Li5AlO4 (Pmmn)
functional: HSE06
calculated band gap: 6.78 eV

Au5S2Br (Cmme)
functional: r2SCAN+rVV10
calculated band gap: 1.32 eV

Ta2V3Ge (P63/mmc)
functional: r²SCAN
volume: 14.9 Å³ per atom

MgV8O9 (C2/m)
functional: r²SCAN
density: 5.41 g/cm³
cohesive energy: 5.88 eV/atom

Rb2PdSe2 (Immm)
functional: HSE06
calculated band gap: 1.82 eV

Cs2LiI3 (Cmcm)
functional: r2SCAN+rVV10
net magnetic moment: 0.00 μB per atom

chalcopyrite CuGaTe2 (I-42d)
functional: r2SCAN+rVV10
volume: 26.9 Å³ per atom

Zr2AgH2 (I4/mmm)
functional: rev-vdW-DF2
formation energy: -0.34 eV per atom

KLa2NbO6 (P21/c)
functional: r2SCANh
calculated band gap: 5.03 eV

LiBC3 (Pmma)
functional: r²SCAN
net magnetic moment: 0.00 μB per atom

rhombohedral K2Sn2O3 (R-3m)
functional: r²SCAN
net magnetic moment: 0.00 μB per atom

HgIBr (Cmc21)
functional: r²SCAN
density: 5.75 g/cm³
energy above competing phases: 5 meV/atom
cohesive energy: 1.48 eV/atom

EuB2O3F2 (P321)
functional: HSE06+D3
calculated least direct gap: 5.30 eV
density: 5.62 g/cm³

KAuBi (P63/mmc)
functional: HSE06
net magnetic moment: 0.14 μB per atom

CaEuSi4 (I-4m2)
functional: r²SCAN
formation energy: -0.49 eV per atom

RbCaPt4 (Cmmm)
functional: r²SCAN
volume: 21.8 Å³ per atom

Ba4OI6 (P63mc)
functional: GLLB-SC
calculated excess of the least direct gap over the band gap in GLLB-SC: 0.02 eV

Tl2MnGeTe4 (I-42m)
functional: PBE
largest atomic moment: 4.16 μB
magnetisation: 0.00 T
lead of parallel spins over the best other order: -38 meV per magnetic atom

Na2MgRhH6 (Fm-3m)
functional: r²SCAN
formation energy: -0.32 eV per atom

MgWO4 (I41/amd)
functional: r²SCAN
volume: 12.7 Å³ per atom
experimental value: MgWO4 (P2/c): volume 10.98 Å³/atom (diffraction)

GdNiP (P63/mmc)
functional: r²SCAN
shear modulus: 66 GPa
Young's modulus: 170 GPa

Si4(NH3)NH4Br7 (P1), spin-restricted
functional: r2SCAN+D4
formation energy: -0.54 eV per atom

LuAsO4 (I41/a)
functional: r2SCANh
calculated least direct gap: 5.73 eV
density: 7.80 g/cm³
energy above competing phases: 6 meV/atom

BaCu2Te2 (Pnma)
functional: r²SCAN
density: 6.67 g/cm³
energy above competing phases: 19 meV/atom
cohesive energy: 3.74 eV/atom

ZnMn4Fe2O7 (C2/m)
functional: r2SCAN+U
volume: 10.6 Å³ per atom

LaCuO3 (Imma)
functional: r²SCAN
largest altermagnetic splitting: 0.14 eV
mean altermagnetic splitting: 0.025 eV
lead of the best altermagnetic order over the best other: 75.0 meV per magnetic atom

beta-NaFeO2-type LiFeO2
functional: r2SCAN+U
largest altermagnetic splitting: 0.18 eV
mean altermagnetic splitting: 0.019 eV
lead of the best altermagnetic order over the best other: 50.7 meV per magnetic atom

Rb2PuCl6 (P63mc)
functional: r2SCAN+rVV10
density: 3.91 g/cm³
energy above competing phases: -69 meV/atom
cohesive energy: 3.76 eV/atom

BaSbCl (Pnma)
functional: r2SCAN+D3
volume: 31.7 Å³ per atom

Rb2CuF6 (I4/mmm)
functional: r²SCAN
volume: 16.7 Å³ per atom

Ra2BaWO6 (Fm-3m)
functional: r2SCANh
net magnetic moment: 0.00 μB per atom

3R-WS2 (R3m)
functional: r2SCAN+D4
density: 7.53 g/cm³
energy above competing phases: -920 meV/atom
experimental value: density 7.73 g/cm³ (3R)